Computed values

Crystal	Space group	Case	Theory	Result	experiment
K$_4$WZnP$_4$	I222	-	DFT (PBE)	magnetization M 0.00 μ_B/atom	-
barium metasilicate	I$\bar{4}$	-	r2SCAN meta-GGA	mean atomic volume 16.6 Å3/atom	-
mercury(II) fluoride	Pnma	-	r2SCAN meta-GGA	mean atomic volume 13.0 Å3/atom	HgF2 (Fm-3m): volume 14.17 Å³/atom (diffraction)
Y2O2S	P63/mmc	-	r2SCAN meta-GGA	calculated E$_g$ 3.26 eV	Y2O2S (P-3m1): band gap 4.8 eV
SrSb	R$\bar{3}$m	-	r2SCAN meta-GGA	density ρ 4.66 g/cm3; energy relative to the most stable decomposition products 78 meV per atom; cohesion energy 3.26 eV per atom; DOS at the Fermi level 0.73 per eV per atom	-
SrCu$_5$Ge$_3$	Cmcm	-	r2SCAN meta-GGA	magnetization M 0.00 μ_B/atom	-
TlAlSi$_2$Te$_6$	P312	-	HSEsol	E$_{form}$ -0.23 eV per atom	-
Pt$_3$Te$_2$Se$_4$	P3m1	-	optB86b-vdW	E$_{form}$ -0.36 eV per atom	-
LuCu$_2$ScS$_4$	P3m1	-	HSEsol	calculated smallest valence-to-conduction band separation at the same k-point 2.64 eV; density ρ 5.33 g/cm3; energy relative to the most stable decomposition products 10 meV per atom	-
CoAlSb$_2$Se$_6$	P2$_1$/m	-	r²SCAN+rVV10	magnetization M 0.00 μ_B/atom	-
PbHf2O6	P42/mnm	-	HSE06 hybrid DFT	calculated smallest valence-to-conduction band separation at the same k-point 3.23 eV	-
TlSnF$_3$	R$\bar{3}$	-	HSE06 hybrid DFT	calculated smallest valence-to-conduction band separation at the same k-point 4.19 eV	-
thallium tantalum selenide	I$\bar{4}$3m	-	HSEsol	calculated smallest valence-to-conduction band separation at the same k-point 2.70 eV; density ρ 7.64 g/cm3; energy relative to the most stable decomposition products -27 meV per atom	-
K$_2$BrCl	Cm	-	HSEsol	mean atomic volume 32.9 Å3/atom	-
PbTc$_2$O$_6$	P4/mmm	-	r2SCAN meta-GGA	density ρ 7.20 g/cm3; cohesion energy 5.09 eV per atom; DOS at the Fermi level 0.32 per eV per atom	-
Ce3Sb	Pm-3m	no spin	DFT (PBE)	E$_{form}$ -0.54 eV per atom	-
lead(II) carbonate	P2$_1$3	-	DD-RSH-CAM with spin-orbit coupling	calculated bandgap difference (lowest direct − fundamental, DD-RSH-CAM) 0.07 eV	-
LiBiTc$_2$O$_6$	R$\bar{3}$	-	r2SCAN meta-GGA	calculated E$_g$ 1.33 eV	-
Rb$_4$PtGe$_4$	I$\bar{4}$	-	DFT (PBE)	E$_{form}$ -0.23 eV per atom	-
PuOF2	Cmc21	-	r²SCAN+rVV10	mean atomic volume 11.8 Å3/atom	-
CuF4	Fdd2	-	r2SCAN meta-GGA	mean atomic volume 11.2 Å3/atom	-
1T-zirconium(IV) sulfide	P$\bar{3}$m1	start: r²SCAN	G₀W₀@r²SCAN	minimum over k of E$_c$(k) − E$_v$(k) in r2SCAN-based G0W0 2.62 eV; lowest direct bandgap relative to the fundamental bandgap (one-shot GW from r2SCAN) 0.67 eV	-
NbIr	P4/mmm	-	r2SCAN meta-GGA	density ρ 14.95 g/cm3; energy relative to the most stable decomposition products -1 meV per atom; cohesion energy 7.37 eV per atom; DOS at the Fermi level 0.75 per eV per atom	density 15.2 g/cm³ (L1_0)
titanium monohydride	P$\bar{3}$m1	-	r2SCAN meta-GGA	E$_{form}$ -0.36 eV per atom	-